Calculated properties

Formula, Symmetry, Case, Functional, Remark, Calculated E_gap [eV], experiment
monoclinic Pb2NaRbAs2, Cm, -, HSE, -, 0.51, -
Na4InBr5, I4/m, "(001) surface, 12.2 Å film", HSE, -, 4.13, -
TcSrO3, -, "(110)-oriented film, around 10 Å in thickness, indices relative to the ordered structure's axes, outermost O exchanged for Se", HSEsol, -, 0.94, -
tetragonal Zr4SeS3, I4mm, -, HSE, -, 0.00, -
Zr4V8W4C5N3, Fmm2, -, r²SCAN, -, 0.00, -
rhombohedral Ga4Cu2NiSr, R-3m, "(10-10) face, 3.6 Å slab", HSE03, -, 0.00, -
tetragonal Sc4La2Ge3O2, I4/mmm, -, optPBE-vdW, -, 0.00, -
rhombohedral Ga4PdIr2Ba, R-3m, -, HSE, -, 0.00, -
Ag3Cu, P4/mmm, "(110) surface, 4.0 Å film", HSE, -, 0.00, -
orthorhombic NiPd6Co2, Fmmm, "(100) face, 7.6 Å slab", r²SCAN, -, 0.00, -
Fe4Pt5Ni, P4/mmm, "(101) surface, 10.6 Å film", HSE, -, 0.00, -
monoclinic Zn2Hg2CdTe5, C2, "(100) face, 5.0 Å slab", r²SCAN, -, 2.06, -
tetragonal Al2ZnPtY, I4mm, "(100) face, 12.2 Å slab", HSE, -, 0.00, -
tetragonal Nb4HfN5, I4/m, "(100) face, 10.5 Å slab", GGA-PBEsol, -, 0.00, -
tetragonal CdMgSSe, P4/mmm, "(110) face, 16.3 Å slab", HSE, -, 0.83, -
BaNi2Si, Pmmn, "(100) surface, 10.0 Å film", HSE, -, 0.00, -
tetragonal SnLaO, P4/nmm, "(100) face, 4.0 Å slab", GGA-PBEsol, -, 0.00, -
matlockite-type BaFCl, P4/nmm, -, HSE, -, 6.75, -
orthorhombic TiZrAs2Te2, Imm2, "(100) face, 5.4 Å slab", HISS, -, 0.00, -
rhombohedral Ag3K3Sb2, R-3m, -, SCAN, -, 1.49, -
rhombohedral In6Au12Pd, R-3, -, optB86b-vdW, -, 0.00, -
monoclinic ScYTe3, P21/m, -, GGA-PBEsol, -, 0.26, -
trigonal PdCaSeO6, P312, -, HSE, -, 3.56, -
Ni, Fm-3m, "(111) surface, 8.0 Å film", GGA-PBEsol, -, 0.00, "bulk Ni (Fm-3m): band gap 0 eV (a metal, no gap)"
trigonal CoAs2O6, P-31m, "(10-11) face, 12.1 Å slab", HISS, not the ground state, 5.09, -
triclinic YSeS, P1, -, M06-SX, -, 2.90, -
SnCo3Ta2, -, "(10-10)-oriented film, around 13 Å in thickness, indices relative to the ordered structure's axes, outermost Co exchanged for Ir", HSE, -, 0.00, -
cubic InCsBr3, Fm-3m, "(110) face, 8.0 Å slab", r²SCAN, -, 2.20, -
monoclinic VTeSe4, C2/m, "free-standing 2D crystal, 1 monolayer", r²SCAN+SOC, -, 0.00, -
tetragonal Cd5OS4, I-4m2, "(100) face, 8.1 Å slab", HISS, "doubtful: the cells may differ in a second way, such as a distortion that only some of them made, so their differences needn't come from the stated change", 2.63, -
tetragonal SnSe (tin(II) selenide), I4/m, "(110) face, 12.1 Å slab", GGA-PBEsol, -, 1.09, "bulk SnSe (B29, Pnma): band gap 0.88 eV"
rhombohedral Sn3AgCu2Sb3, R3, -, HISS, -, 0.00, -